{"formula": "Al₂GaAgSb₂Te₂", "sg": "P4̄m2, no. 115", "xc": "r²SCAN+rVV10", "E_form [eV/atom]": -0.29}
{"formula": "InSiSe₃", "sg": "P3̄1m, no. 162", "case": "wavelength: 470, thickness: 400, diameter: 20, bias: 0.8, gap: HSE06, bands: semilocal", "xc": "HSE06, with r²SCAN's spin-orbit correction", "theoretical energy gap of the photodiode's absorbing layer [eV]": 1.62}
{"formula": "ReW₂Ti", "sg": "Pmma, no. 51", "xc": "r²SCAN", "B0 [GPa]": 277}
{"formula": "HfY₂S₅", "sg": "Pnma, no. 62", "xc": "r²SCAN+rVV10", "total magnetic moment per atom [μ_B/atom]": 0.00}
{"formula": "Hf₅CN₄", "sg": "I4/m, no. 87", "xc": "r²SCAN, from the Fermi surface", "mean plasma frequency [eV]": 7.41}
{"formula": "VS₃", "sg": "P2₁/m, no. 11", "xc": "Boltzmann equation in r²SCAN+rVV10", "remark": "without scattering by spins", "anisotropy factor κ_lat(max)/κ_lat(min) at T = 300 K from the BTE with the r2SCAN meta-GGA": 10.54, "vdW-corrected r2SCAN phonon thermal conductivity κph in the direction of poorest heat conduction at 300 K [W/(m K)]": 1.25, "r2SCAN BTE lattice thermal conductivity at 300 K, averaged over x, y and z [W/(m K)]": 7.91}
{"formula": "Li5B4", "sg": "P-3m1", "xc": "r²SCAN", "theoretical density [g cm⁻³]": 1.14, "cohesive energy [eV/atom]": 3.70, "D(EF) [per eV per atom]": 0.283}
{"formula": "Hf2O", "sg": "Pnnm", "xc": "r²SCAN", "phonon contribution to the resistivity at T = 300 K along the best-conducting axis [μΩ·cm]": 20.79, "ρ_max/ρ_min over crystal directions": 2.00, "phonon contribution to the resistivity at 77 K (Ziman formula, r2SCAN meta-GGA) [μΩ·cm]": 3.76, "phonon-limited temperature coefficient of resistivity α (r2SCAN, 300 K) [% per K]": 0.381, "Drude mean free time of electrons at 300 K from the r2SCAN functional [fs]": 18.6, "r2SCAN plasma frequency [eV]": 3.17}
{"formula": "Ta₂O₅", "sg": "C2/m, no. 12", "lab value": "Ta2O5 (Pmmm): volume = 12.73 Å³/atom (diffraction)", "xc": "HSE", "mean atomic volume [Å3/atom]": 13.8}
{"formula": "Lu₂NiB₃C₃Bi", "sg": "R3, no. 146", "xc": "r²SCAN", "B0 [GPa]": 109}
{"formula": "Be₂TeSe", "sg": "I4̄2d, no. 122", "case": "temperature: 300", "xc": "Boltzmann equation in the hybrid HSE06", "orientationally averaged κph at T = 300 K from the BTE with HSE06 force constants [W/(m K)]": 46.54, "lattice thermal conductivity along the least conductive direction at 300 K (BTE, HSE06) [W/(m K)]": 46.04, "ratio of maximum to minimum directional lattice thermal conductivity at 300 K from the Boltzmann transport equation with HSE06": 1.03, "HSE06 mean relative line width of the phonon modes at 300 K from the Peierls-Boltzmann equation [%]": 0.20, "relative coherence contribution to the lattice thermal conductivity at 300 K (BTE, HSE06) [%]": 0.00}
{"formula": "Sn₃As₄", "sg": "P4̄3m, no. 215", "case": "temperature: 900, bands: hse06, doping: 19", "xc": "Boltzmann transport at a constant relaxation time (r²SCAN's bands fitted to HSE06's, with spin-orbit coupling)", "Seebeck coefficient at 900 K and a hole concentration of 10¹⁹ cm⁻³ in the constant relaxation time approximation [μV/K]": 549, "transport effective mass at a hole density of 10¹⁹ cm⁻³ and 900 K [m_e]": 0.68, "complexity factor at 900 K under 10¹⁹ cm⁻³ hole doping": 6.5, "maximum p-type power factor at 900 K (τ = 10 fs) [μW/(cm K²)]": 104.7, "best-axis power factor S²σ at optimal hole doping at 900 K for a relaxation time of 10 fs [μW/(cm K²)]": 104.7, "ratio of the maximum p-type power factor along the best axis to the worst-axis power factor at the same carrier concentration and 900 K": 1.0}
{"formula": "tetragonal zircon BiVO4", "sg": "I41/amd", "case": "temperature: 300", "lab value": "BiVO4 (C2/c): thermal conductivity = 1.74 W/(m K) (polycrystal, 96% dense, 295 K, laser flash diffusivity with DSC heat capacity)", "xc": "r²SCAN", "lattice thermal conductivity along [001] at 300 K obtained by solving the BTE with r2SCAN force constants [W/(m K)]": 2.50}
{"formula": "KHg2", "sg": "Imma", "xc": "GGA-PBEsol", "phonon contribution to the resistivity at T = 300 K along the best-conducting axis [μΩ·cm]": 39.09, "ρ_max/ρ_min over crystal directions": 1.33, "Ziman resistivity ρe-ph at T = 77 K [μΩ·cm]": 10.88, "relative temperature coefficient of the electron-phonon resistivity, d(ln ρ)/dT, at 300 K [% per K]": 0.335, "Drude transport lifetime τtr at T = 300 K [fs]": 5.7, "unscreened plasma energy ħω_p calculated with the PBEsol functional [eV]": 4.42}
{"formula": "NbSc₅N₆", "sg": "C2/m, no. 12", "xc": "r²SCAN", "B0 [GPa]": 233}
{"formula": "Be₂₆ZnO₂₇", "sg": "F4̄3m, no. 216", "xc": "r²SCAN", "shear modulus [GPa]": 154, "modulus of elasticity [GPa]": 374}
{"formula": "Ir₃Ge₂Te", "sg": "P2₁/c, no. 14", "xc": "LDA", "theoretical density [g cm⁻³]": 14.19, "decomposition energy (negative if stable) [meV per atom]": 106, "D(EF) [per eV per atom]": 0.37}
{"formula": "Pb₂In₆Ni₈TiZr₅Hf₂Li₆", "sg": "Cm, no. 8", "case": "temperature: 300, bands: hse06, carriers: electrons, doping: 19", "xc": "phonons at Γ and the response to a field (r²SCAN)", "static relative permittivity supplied to AMSET": 31.4, "effective phonon energy for polar optical scattering [meV]": 28}
{"formula": "W₅Ta₅TiB₂", "sg": "Amm2, no. 38", "xc": "r²SCAN", "theoretical bandgap [eV]": 0.00}
{"formula": "Al₂Zn₃Cu₂Ni", "sg": "R3̄m, no. 166", "xc": "a learned potential, on a structure that the potential relaxed and DFT didn't", "volume of the MLFF-optimized structure without DFT optimization [Å3/atom]": 14.74, "formation energy from a machine-learning potential on its own relaxed structure without DFT relaxation [eV/atom]": -0.141, "MLIP energy above competing phases (MLIP-relaxed structure, no DFT relaxation) [meV per atom]": 145}
{"formula": "MoWO₆", "sg": "R3̄, no. 148", "xc": "r²SCAN+U", "total magnetic moment per atom [μ_B/atom]": 0.00}
{"formula": "ScBiO₄", "sg": "Cmmm, no. 65", "xc": "r²SCAN", "ε_elec from r2SCAN": 5.35}
{"formula": "Sc₃Mg₂BiS₈", "sg": "R3̄m, no. 166", "xc": "r²SCAN", "theoretical density [g cm⁻³]": 3.39, "decomposition energy (negative if stable) [meV per atom]": 21, "cohesive energy [eV/atom]": 4.68}
{"formula": "K6Mg3As4S13", "sg": "R3c", "case": "temperature: 300", "xc": "Boltzmann equation in r²SCAN", "lattice thermal conductivity (κxx + κyy + κzz)/3 at 300 K in r2SCAN [W/(m K)]": 0.45, "lowest principal lattice thermal conductivity at 300 K from the phonon Boltzmann equation with r2SCAN force constants [W/(m K)]": 0.43, "anisotropy factor κ_lat(max)/κ_lat(min) at T = 300 K from the BTE with the r2SCAN meta-GGA": 1.14, "average frequency-normalised phonon linewidth at 300 K (Boltzmann transport, r2SCAN) [%]": 4.90, "relative coherence contribution to the lattice thermal conductivity at 300 K (BTE, r2SCAN) [%]": 48.45}
{"formula": "TcMo₂", "sg": "P3̄m1, no. 164", "case": "(022̄1) face", "xc": "r²SCAN+rVV10", "E_surf [J m⁻²]": 3.46}
{"formula": "SrGe₂As₂", "sg": "P4₂mc, no. 105", "case": "temperature: 300, bands: hse06, carriers: holes, doping: 19", "xc": "strained cells' levels (r²SCAN, without spin-orbit coupling)", "DP constant for holes [eV]": 0.6}
{"formula": "Y4Al4O11", "sg": "P1", "xc": "r²SCAN", "mean atomic volume [Å3/atom]": 10.7}
{"formula": "Na2MgSc4Si8O24", "sg": "C2/m", "xc": "r²SCAN", "shear modulus [GPa]": 53, "modulus of elasticity [GPa]": 131}
{"formula": "ScSbO₄", "sg": "P2/c, no. 13", "xc": "DD-r²SCANH with spin-orbit coupling", "excess of the smallest direct bandgap over the fundamental bandgap at the DD-r2SCANH level [eV]": 0.04}
{"formula": "ScLaTe₂", "sg": "R3̄m, no. 166", "xc": "r²SCAN", "mean atomic volume [Å3/atom]": 29.6}
{"formula": "InScAg₂S₄", "sg": "Imma, no. 74", "case": "(013) face", "xc": "r²SCAN", "remark": "perhaps lowered by a distortion", "E_surf [J m⁻²]": 0.49}
{"formula": "Be₃ZnSe₄", "sg": "P3m1, no. 156", "xc": "r²SCAN+rVV10", "theoretical density [g cm⁻³]": 4.61, "decomposition energy (negative if stable) [meV per atom]": 38, "cohesive energy [eV/atom]": 3.89}